Computed values

Crystal  Symmetry  Case  Theory  Result  experiment
V4Mo3Tc  Pmmm  -  r²SCAN  mean energy for a set of vacant lattice sites 3.02 eV  -
L12 NiAu$_3$  -  -  r²SCAN  shear modulus 20 GPa; E 57 GPa  -
CdZn$_3$Be$_4$Se$_8$  P-42m  -  r²SCAN  formation enthalpy -0.84 eV per atom  -
Co$_3$ZnSn$_2$  P6/mmm  -  r²SCAN  formation enthalpy 0.09 eV per atom  -
RhIr8  I4/mmm  dilute Cu solute  r²SCAN  enthalpy of solution of Cu 0.38 eV; dissolution energy of copper at saturation 0.38 eV; lattice volume change per dissolved copper atom -2.0 Å^3; heat of solution at saturation minus that from the element 0.00 eV  -
Sr$_2$NiF$_6$  P2$_1$/c  ion: F, by: vacancy, directions: 1  a search for hops corrected in HSE06 (with a learned potential, which alone relaxed some or all structures)  F vacancy migration barrier along the lowest-energy path (HSE06) 0.13 eV  -
Ta$_{10}$MoB$_4$C$_9$  P-3m1  -  r²SCAN  formation enthalpy -0.63 eV per atom  -
Be$_2$GaPN$_4$  Pmn2$_1$  Na$_\text{Be}$ center  r²SCAN, against HSE06's band edges  acceptor level above the VBM 1.29 eV; deepest defect level measured from the nearest band edge 1.29 eV  -
Ba3Ti2Nb2O12  R3m  -  r²SCAN  calculated E$_{gap}$ 2.76 eV  -
BaAgPO$_4$  Pnma  -  HSE06  calculated direct gap E$_g$^dir 3.63 eV  -
Ce$_2$Rh$_2$O$_7$  Fd-3m  -  HSE06  calculated direct gap E$_g$^dir 1.69 eV  -
(133) BaNi$_2$P$_4$ surface  Fddd  no spin  r²SCAN  electron work function 3.71 eV  -
Mg$_8$(TeO$_4$)(SO$_4$)$_7$  Cm  -  r²SCAN0  calculated E$_{gap}$ 6.73 eV  -
Mn$_3$Si  P4$_2$/n  -  r²SCAN  V/N 13.8 Å3/atom  Mn3Si (Fm-3m): volume = 11.67 Å³/atom (diffraction)
Li$_2$Al$_2$TiSi$_3$O$_{12}$  P2$_1$  -  r²SCAN  calculated density 2.38 g/cc; energy above the lowest-energy combination of other phases 55 meV/atom; crystal binding energy relative to isolated atoms 6.18 eV per atom  -
GeSi$_7$  Pmma  -  the study of doping limits (r²SCAN, against HSE06's band edges)  depth of the n-type pinning level below the bottom of the conduction band -1.28 eV; Fermi-level limit for hole doping, measured upward from the top of the valence band -1.44 eV  -
Cs$_3$InTa$_2$F$_{14}$  P2$_1$/m  -  r²SCAN  magnetic moment 0.00 Bohr magnetons per atom  -
Na$_2$IrN  Cmcm  -  r²SCANh  V/N 17.0 Å3/atom  -
NbNS  I4/m  -  a learned potential, on a structure that the potential relaxed and DFT didn't  MLIP-relaxed volume (no DFT relaxation) 16.44 Å3/atom; formation energy from a machine-learning potential on its own relaxed structure without DFT relaxation -0.852 eV per atom; ML-potential decomposition energy (negative if stable, structure relaxed by the potential and not by DFT) 194 meV/atom  -
Zn7Ge(SH)8Cl8  P1  -  r²SCAN  formation enthalpy -0.77 eV per atom  -
Ag$_2$In$_2$GeSe$_6$  Cc  -  the study of doping limits (r²SCAN+rVV10, against HSE06's band edges)  depth of the n-type pinning level below the bottom of the conduction band -0.01 eV; Fermi-level limit for hole doping, measured upward from the top of the valence band 0.34 eV  -
NiWN2  P63/mmc  (0001) surface  r²SCAN  surface energy 2.38 J/m²  -
SrLaSbO  P4/nmm  -  r²SCAN+rVV10  calculated density 5.73 g/cc; crystal binding energy relative to isolated atoms 5.31 eV per atom  -
Na$_2$GaAlO$_4$  P2/m  -  G0W0 with spin-orbit coupling  calculated E$_{gap}$ 6.91 eV  -